First-principles data

compound	symmetry	system	method	result	experiment
delafossite ScCuO2	R-3m	Te substituting for Cu, 1 in 7	r²SCAN	total spin moment per cell 1 μB; largest atomic spin magnetic moment 0.121 μB	-
YScN2	C2	neutral Sc vacancy (site 3 of 3), 36-atom cell	CAM-B3LYP	theoretical widest band gap in the vicinity of the Fermi level 0.633 eV; theoretical energy separation between the highest filled and lowest empty states 0.000 eV; largest atomic spin magnetic moment 0.705 μB	-
PuSi	Pnma	-	PET-OMat-S (machine-learned potential)	average volume per atom 21.6 A^3/atom	volume = 21.85 Å³/atom (diffraction)
MoV5	Cmmm	-	GGA-PBEsol	average volume per atom 13.3 A^3/atom	-
In2Ti5N3	R-3m	-	r2SCAN+rVV10+SOC	D(E) averaged from about 0.4 eV below to about 0.4 eV above E_F 0.505 states/eV per atom	-
Ti6Co7Al16	Fm-3m	W substituting for Ti, 1 in 6	GGA-PBEsol	unit-cell parameter a 11.63 Å; avg. dopant–NN distance (16 neighbors) 2.910 Å; change in cell volume per atom -0.806 %	-
Nb	Im-3m	-	vdW-DF3-opt1	D(E) averaged from about 0.4 eV below to about 0.4 eV above E_F 1.413 states/eV per atom	-
Ir2CaSrSi2	P4mm	-	HSE12s	D(E) averaged from about 0.4 eV below to about 0.4 eV above E_F 0.399 states/eV per atom	-